DFT results

Formula & Symmetry & Case & Theory & Remark & Result & lab value \\
\hline
Ni$_{12}$Pt$_3$Co & P4/mmm & - & PET-OMat-S (machine-learned potential) & - & lowest Γ-point phonon frequency excluding acoustic modes (imaginary reported as negative) 66.72 cm⁻¹ & - \\
Tl2BaPtO4 & I-4m2 & - & MACE-MPA-0 (machine-learned potential) & without LO-TO splitting & highest phonon wavenumber at q = 0 (without LO–TO splitting) 503 cm⁻¹ & - \\
Mg$_2$HgS$_2$Se & P3m1 & - & PBEsol & - & CBM effective mass 0.11 mₑ & - \\
Sn$_2$AgNi$_3$Sb & Cm & +1.5% (100) biaxial strain & r2SCAN & - & maximum first-shell Ni–neighbour separation r$_{max}$ 2.810 Å; strain perpendicular to the (100) plane -1.760 % & - \\
CH$_3$N$_3$O$_2$S & P$\bar{1}$ & +3% strain along the [001] axis, no transverse cell relaxation & LDA & - & theoretical VBM–CBM gap 4.26 eV & - \\
CrBrI$_2$ & Cmcm & - & N12-SX & not the ground state; doubtful: it includes the strain energy of another functional's geometry & energy relative to the Ama2 phase -3.54 meV atom⁻¹ & - \\
Ba3As2Sb & P-62m & - & rMS-RPBEl & - & harmonic mean of the directional hole effective masses 0.718 mₑ & - \\
Ba4Ta2O9 & P63/m & +1.2% uniaxial strain along [1-100] & r2SCAN & - & cell volume per atom 17.8 Å³ per atom & unstrained Ba4Ta2O9 (P63/m): volume = 17.83 Å³/atom (diffraction) \\